rhombohedral BaPbOS (R3m, no. 160), -2% axial strain in the [0001] direction by MACE-MPA-0 (machine-learned potential) -> mean atomic volume 24.8 Å3/atom
monoclinic BaSb2 (P21/m, no. 11) by PET-OMat-S (machine-learned potential) -> mean atomic volume 36.4 Å3/atom
ZnS (P63/mmc) by LDA -> mean atomic volume 15.7 Å3/atom; vs measured: ZnS (10-layer polytype, P63mc): volume 19.76 Å³/atom (diffraction)
monoclinic InGaAlN3 (Cm, no. 8), (010) biaxial strain, ε = -1.2% by PET-OMat-S (machine-learned potential) -> mean atomic volume 12.5 Å3/atom
zinc-blende AlP (F-43m) by PW91 -> mean atomic volume 21.2 Å3/atom
Al3P2As (Imm2), +1.6% biaxial strain in the (001) plane by GGA-PBE -> mean atomic volume 22.1 Å3/atom
trigonal NbCrMo (P3m1, no. 156) by MACE-MPA-0 (machine-learned potential) -> mean atomic volume 15.1 Å3/atom
monoclinic K2CuF4 (C2/m, no. 12) by optB88-vdW -> mean atomic volume 14.8 Å3/atom; vs measured: K2CuF4 (I4/mmm): volume 15.64 Å³/atom (diffraction)
Au, at p = 5 GPa by RPBE -> mean atomic volume 18.1 Å3/atom; vs measured: Au (Fm-3m) at ambient pressure: volume 16.96 Å³/atom (diffraction)
orthorhombic Li3FeN2 (Ibam, no. 72), -1% axial strain in the [010] direction by GGA-PBEsol -> mean atomic volume 8.5 Å3/atom
tetragonal perovskite BaTiO3, (001) biaxial strain, ε = +1% by GGA-PBEsol -> mean atomic volume 12.9 Å3/atom; vs measured: unstrained BaTiO3 (P4mm): volume 12.86 Å³/atom (diffraction)
orthorhombic La2Al3Pb (Pmm2, no. 25) by PET-OMat-S (machine-learned potential) -> mean atomic volume 26.7 Å3/atom
rhombohedral ordered Sn0.3Si0.7 (R3m, no. 160), (0001) biaxial strain, ε = -1.6% by r2SCAN+rVV10 -> mean atomic volume 23.5 Å3/atom
hexagonal NbAg (P63/mmc, no. 194) by MACE-MPA-0 (machine-learned potential) -> mean atomic volume 21.1 Å3/atom
InAl3P2As2 (Pm), +1.6% biaxial strain in the (001) plane by SevenNet-0 (machine-learned potential) -> mean atomic volume 23.8 Å3/atom
cubic Li2PdAl (F-43m, no. 216) by GGA-PBE -> mean atomic volume 14.2 Å3/atom; vs measured: volume 13.72 Å³/atom (diffraction)
tetragonal ordered Cd0.5Hg0.5Se (P-4m2, no. 115) by rSCAN -> mean atomic volume 29.3 Å3/atom
rhombohedral MgFeO2 (R-3m, no. 166), +2% axial strain in the [1-100] direction by PET-OMat-S (machine-learned potential) -> mean atomic volume 10.2 Å3/atom
orthorhombic TiNbSi4 (Amm2, no. 38) by LDA -> mean atomic volume 14.0 Å3/atom
orthorhombic PNbAs2I2 (Imm2, no. 44) by PET-OMAD-S (machine-learned potential) -> mean atomic volume 26.4 Å3/atom
hunchunite (Au2Pb), (110) biaxial strain, ε = +2.4% by WC -> mean atomic volume 21.7 Å3/atom; vs measured: unstrained Au2Pb (Fd-3m): volume 20.75 Å³/atom (diffraction)
spinel ZnSc2O4 by GGA-PBEsol -> mean atomic volume 11.8 Å3/atom
hexagonal WSiC2 (P63mc, no. 186), -3% axial strain in the [11-20] direction by CHGNet 0.3.0 (machine-learned potential) -> mean atomic volume 11.5 Å3/atom
monoclinic ordered Mg0.875Zn0.125O (P2/m, no. 10), at p = 4.5 GPa by SevenNet-0 (machine-learned potential) -> mean atomic volume 9.4 Å3/atom